{"compound": "NiCrP", "space_group": "P-62m", "system": "S_P (9-fold site), 1 of 9 replaced", "method": "r²SCAN", "unit-cell parameter a [Å]": 5.967, "c-axis lattice parameter [Å]": 3.498, "average nearest-neighbor distance at the 9-coordinate dopant site [Å]": 2.367, "relative change in mean atomic volume [%]": 0.363}
{"compound": "disilver carbonate (Ag2CO3)", "space_group": "P2_1/m", "system": "Lu_Ag, 12.5% Lu doping", "method": "r²SCAN", "unit-cell parameter a [Å]": 3.185, "b [Å]": 10.10, "c-axis lattice parameter [Å]": 5.005, "average nearest-neighbor distance at the 3-coordinate dopant site [Å]": 2.143, "relative change in mean atomic volume [%]": 5.865}
{"compound": "GaIr6Ru", "space_group": "P4/mmm", "system": "Ge_Ga, 1 of 4 replaced", "method": "r²SCAN", "unit-cell parameter a [Å]": 3.834, "c-axis lattice parameter [Å]": 7.686, "average nearest-neighbor distance at the 12-coordinate dopant site [Å]": 2.732, "relative change in mean atomic volume [%]": 0.071}
{"compound": "ReLa2LiO6", "space_group": "P2_1/c", "observed": "a = 5.583, b = 5.676 Å (295 K, powder diffraction, on the paper's own axes)", "method": "r²SCAN", "unit-cell parameter a [Å]": 5.605, "b [Å]": 5.715, "c-axis lattice parameter [Å]": 9.551}
{"compound": "Ta4VMn5", "space_group": "P4/mmm", "method": "r²SCAN", "unit-cell parameter a [Å]": 3.012, "c-axis lattice parameter [Å]": 15.04, "ρ [g/cm^3]": 12.77, "average nearest-neighbour interatomic distance [Å]": 2.600, "shortest interatomic contact [Å]": 2.547}
{"compound": "TiZr4HfN6", "space_group": "P4mm", "system": "C_N (site 6 of 6), 1 of 24 replaced", "method": "r²SCAN", "unit-cell parameter a [Å]": 3.207, "c-axis lattice parameter [Å]": 13.61, "average nearest-neighbor distance at the 6-coordinate dopant site [Å]": 2.244, "relative change in mean atomic volume [%]": 0.332}
{"compound": "BaP3", "space_group": "C2/m", "system": "Sn substituting for P (3-fold site), 1 in 24", "method": "r²SCAN", "unit-cell parameter a [Å]": 11.86, "b [Å]": 7.764, "c-axis lattice parameter [Å]": 4.791, "average nearest-neighbor distance at the 3-coordinate dopant site [Å]": 2.549, "relative change in mean atomic volume [%]": 1.950}
{"compound": "AlWO4", "space_group": "C2/m", "observed": "a = 9.069, b = 5.705, c = 4.541 Å (X-ray diffraction, on the paper's own axes)", "method": "HSE06", "unit-cell parameter a [Å]": 9.097, "b [Å]": 5.707, "c-axis lattice parameter [Å]": 4.552}
{"compound": "cubic strontium titanium trioxide", "space_group": "Pm-3m", "system": "Zn_Ti, 1 of 8 replaced", "method": "r²SCAN", "unit-cell parameter a [Å]": 3.914, "average nearest-neighbor distance at the 6-coordinate dopant site [Å]": 2.011, "relative change in mean atomic volume [%]": 0.514}
{"compound": "Cu4Nb5Si4", "space_group": "I4/m", "system": "Pb_Si, 1 of 12 replaced", "method": "r²SCAN", "unit-cell parameter a [Å]": 10.25, "c-axis lattice parameter [Å]": 3.625, "average nearest-neighbor distance at the 9-coordinate dopant site [Å]": 2.719, "relative change in mean atomic volume [%]": 2.348}
{"compound": "Tl2AgI3", "space_group": "R-3", "system": "Br_I (1-fold site), 1 of 18 replaced", "method": "r²SCAN", "unit-cell parameter a [Å]": 10.57, "c-axis lattice parameter [Å]": 19.94, "mean shortest interatomic distance from the doping site [Å]": 2.652, "relative change in mean atomic volume [%]": -1.065}
{"compound": "β-zinc diphosphide", "system": "Hg_Zn (site 2 of 2), 1 of 16 replaced", "method": "r²SCAN", "unit-cell parameter a [Å]": 8.849, "b [Å]": 7.277, "c-axis lattice parameter [Å]": 7.562, "average nearest-neighbor distance at the 4-coordinate dopant site [Å]": 2.533, "relative change in mean atomic volume [%]": 0.987}
{"compound": "InTi8", "space_group": "I4/mmm", "method": "r²SCAN", "unit-cell parameter a [Å]": 8.940, "c-axis lattice parameter [Å]": 3.989, "ρ [g/cm^3]": 5.186, "average nearest-neighbour interatomic distance [Å]": 2.842, "shortest interatomic contact [Å]": 2.806}
{"compound": "AlGa3As4", "space_group": "P3m1", "method": "r²SCAN", "unit-cell parameter a [Å]": 3.997, "c-axis lattice parameter [Å]": 13.17, "ρ [g/cm^3]": 4.882, "average nearest-neighbour interatomic distance [Å]": 2.452, "shortest interatomic contact [Å]": 2.449}
{"compound": "AgFr2F6", "space_group": "Fm-3m", "method": "r²SCAN", "unit-cell parameter a [Å]": 9.238}
{"compound": "spinel manganous ferrite", "space_group": "Fd-3m", "observed": "a = 8.56 Å (H1_1 (spinel type), diffraction)", "method": "r²SCAN", "unit-cell parameter a [Å]": 8.572}